Calculated properties

With PET-OMat-S (machine-learned potential), we obtain for Cu2ZnSnS4 (space group P-42m) an atomic volume of 20.3 Å³ per atom. In the lab, Cu2ZnSnS4 (I-4) shows a volume of 20.02 Å³/atom (293 K, diffraction).
Calculations on Sc2InN3 (space group P-3m1) (-0.5% uniaxial strain along [0001]) with DFT-LDA yield an atomic volume of 11.2 Å³ per atom.
With DFT-LDA, we obtain for the La-Hg-Al compound LaHg3Al (space group I4mm, tetragonal) an atomic volume of 22.8 Å³ per atom.
Calculations on Ti2PtCuIn2 (space group P-6m2) with BEEF-vdW yield an atomic volume of 17.6 Å³ per atom.
Calculations on the magnesium mercury sulfide MgHg3S4 (space group P3m1, trigonal) with GGA-PBEsol yield an atomic volume of 24.7 Å³ per atom.
Calculations on the vanadium gallium oxide V3GaO6 (space group R3, rhombohedral) with HSE yield an atomic volume of 10.0 Å³ per atom.
Calculations on CsNbCl6 (cesium hexachloroniobate(V)) (space group R-3, rhombohedral) (at p = 8 GPa) with r²SCAN yield an atomic volume of 22.8 Å³ per atom.
Calculations on Ti3MoGe2 (space group P2/m) with r²SCAN yield an atomic volume of 15.5 Å³ per atom.